{"compound": "Cs2TiTeS2", "space_group": "C2/m", "method": "r2SCAN", "magnetic moment [Bohr magnetons per atom]": 0.00}
{"compound": "HfPd5Sb2", "space_group": "I4/mmm", "method": "r2SCAN", "B_0 [GPa]": 49}
{"compound": "NaTl₂Ba(BO₃)₃", "space_group": "R3", "method": "r2SCAN", "B_0 [GPa]": 85}
{"compound": "Ba₃Sc₄O₉", "space_group": "R3̄", "method": "HSE06", "formation energy [eV atom⁻¹]": -3.35}
{"compound": "Pt11Ge6", "space_group": "P-4m2", "method": "r2SCAN", "formation energy [eV atom⁻¹]": -0.40}
{"compound": "K₄Mn₁₅Se₂₁", "space_group": "C2/m", "method": "r2SCAN", "density [g cm⁻³]": 4.84, "energy relative to competing phases [meV atom⁻¹]": 44, "cohesive energy [eV atom⁻¹]": 3.55, "density of states at the Fermi level [per eV per atom]": 0.37}
{"compound": "InAl₂Sb₃", "space_group": "Cc", "method": "HSE06", "calculated band gap E_g [eV]": 1.62}
{"compound": "Pt₃Sn", "space_group": "P6̄m2", "experiment": "Pt3Sn (Pm-3m): formation enthalpy -200 kJ/mol (give or take 0.022, at 298 K, by direct calorimetry)", "method": "PBEsol", "formation energy [eV atom⁻¹]": -0.34}
{"compound": "Na5Fe6O12", "space_group": "P-1", "system": "(114) surface", "method": "r2SCAN+U+rVV10", "electron work function [eV]": 4.59}
{"compound": "barium orthotitanate", "space_group": "Pnma", "method": "r2SCANh", "magnetic moment [Bohr magnetons per atom]": 0.00}
{"compound": "CsMg₄As₃", "space_group": "P4/mmm", "method": "HSE06", "calculated direct gap E_g^dir [eV]": 1.94, "calculated energy gap including spin-orbit interaction [eV]": 1.77}
{"compound": "Y₆Ti₂₁C₂₆", "space_group": "Fm3̄m", "method": "r2SCAN", "B_0 [GPa]": 207}
{"compound": "anti-bixbyite calcium nitride", "experiment": "formation enthalpy -108.2 kcal/mol (298 K)", "method": "r2SCAN", "formation energy [eV atom⁻¹]": -0.95}
{"compound": "BaSrGe", "space_group": "Pnma", "method": "r2SCAN", "density [g cm⁻³]": 4.51, "energy relative to competing phases [meV atom⁻¹]": -15, "cohesive energy [eV atom⁻¹]": 3.23}
{"compound": "sodium teflate", "space_group": "P4/n", "method": "r2SCAN+rVV10", "magnetic moment [Bohr magnetons per atom]": 0.00}
{"compound": "Mn₂Ni₃Si", "space_group": "P6₃/mmc", "method": "r2SCAN", "largest atomic magnetic moment [μB]": 3.88, "spontaneous magnetization [T]": 0.00, "spin polarization ratio at the Fermi energy (absolute value) [%]": 0.00, "energy of the lowest non-ferromagnetic order relative to the ferromagnetic state [meV per magnetic atom]": -24}
{"compound": "LaAu₂Al₂", "space_group": "P4/nmm", "method": "r2SCAN", "density [g cm⁻³]": 9.39, "energy relative to competing phases [meV atom⁻¹]": -43, "cohesive energy [eV atom⁻¹]": 4.41, "density of states at the Fermi level [per eV per atom]": 0.54}
{"compound": "BaAg₂GeS₄", "space_group": "I4̄2m", "method": "HSE06 with spin-orbit coupling", "ΔE_g (smallest vertical gap minus band gap, HSE06 with SOC) [eV]": 0.44, "E_g(HSE06) − E_g(HSE06+SOC) [eV]": 0.00}
{"compound": "Si2H2S3", "space_group": "P-421c", "method": "HSE06+D3", "magnetic moment [Bohr magnetons per atom]": 0.00}
{"compound": "FeB₃", "space_group": "Pmm2", "method": "r2SCAN", "rigidity modulus [GPa]": 207, "modulus of elasticity [GPa]": 498}
{"compound": "hafnium digermanide", "space_group": "I4₁/amd", "method": "r2SCAN", "rigidity modulus [GPa]": 74, "modulus of elasticity [GPa]": 184}
{"compound": "ordered Ba₀.₅Sr₀.₅Te₀.₅Se₀.₅", "space_group": "R3m", "method": "r2SCAN+rVV10", "formation energy [eV atom⁻¹]": -2.21}
{"compound": "Ru₂TiAl(001) surface", "space_group": "I4/mmm", "method": "the study of adsorption in the RPA (on RPBE's orbitals and structures)", "ΔE_RPA(top − best non-top site) for CO [eV]": 0.05}
{"compound": "ordered BSe₀.₅S₀.₅", "space_group": "P2/m", "method": "the study of doping limits (r2SCAN+rVV10, against HSE06's band edges)", "n-type doping limit below the conduction band minimum [eV]": 0.39, "p-type pinning energy relative to the VBM [eV]": -0.94}